Calculated properties

According to HISS, Fr2MoOBr5 (I4mm) has a computed E$_{gap}$ of 3.26 eV.
At the HSE12 level, Ge2C3 (C2/m) shows a computed E$_{gap}$ of 1.52 eV.
According to RS-DDH, CsHg$_2$Li$_2$RbSe$_4$ (Cmm2, no. 35) (keeping the CsRbLi$_2$Hg$_2$Te$_4$ lattice) has a computed E$_{gap}$ of 3.44 eV.
According to PBEsol+DMFT, BrCs$_2$I$_5$MnSr (I4mm, no. 107) has a computed E$_{gap}$ of 4.17 eV.
At the GW (G0W0@r2SCAN) level, As$_4$Be$_2$SiSn (I-4, no. 82) shows a computed E$_{gap}$ of 1.38 eV.
At the optB88-vdW level, O$_2$S (Aea2, no. 41) shows a computed E$_{gap}$ of 2.55 eV.
At the GGA-PBEsol level, CoNPdSr$_2$ (P4/mmm, no. 123) shows a computed E$_{gap}$ of 0.00 eV.
At the PBEsol+DMFT level, LaPd2Pt2Ag (Imm2) (on the lattice of SrPd2Pt2Ag) shows a computed E$_{gap}$ of 0.00 eV.
At the HSE level, AlHf$_4$Ru (I422, no. 97) shows a computed E$_{gap}$ of 0.00 eV.
At the rSCAN level, AlB$_2$ (P6/mmm, no. 191) (uniaxial [0001] strain of +1%) shows a computed E$_{gap}$ of 0.00 eV.
At the HSE level, Cd4BeSe2Te3 (Imm2) shows a computed E$_{gap}$ of 1.49 eV.
According to GW (G0W0@PBE), Ba$_2$BeN$_2$ (I4/mmm, no. 139) (uniaxial [100] strain of -0.75%) has a computed E$_{gap}$ of 1.55 eV.
At the HSE level, O$_2$SY$_2$ (C2/c, no. 15) (keeping the Bi$_2$O$_2$S lattice) shows a computed E$_{gap}$ of 3.15 eV. Measurements on unstrained O2SY2 (P-3m1) find a band gap of 4.6 eV.
According to GGA-PBEsol, AuBiSr (P6$_3$/mmc, no. 194) has a computed E$_{gap}$ of 0.00 eV.
At the HSE level, C$_2$Sc$_3$ (R-3m, no. 166) (keeping the Sc$_3$N$_2$ lattice) shows a computed E$_{gap}$ of 0.00 eV.
According to SG4, WCu (P4/mmm) (on the lattice of WIr) has a computed E$_{gap}$ of 0.00 eV.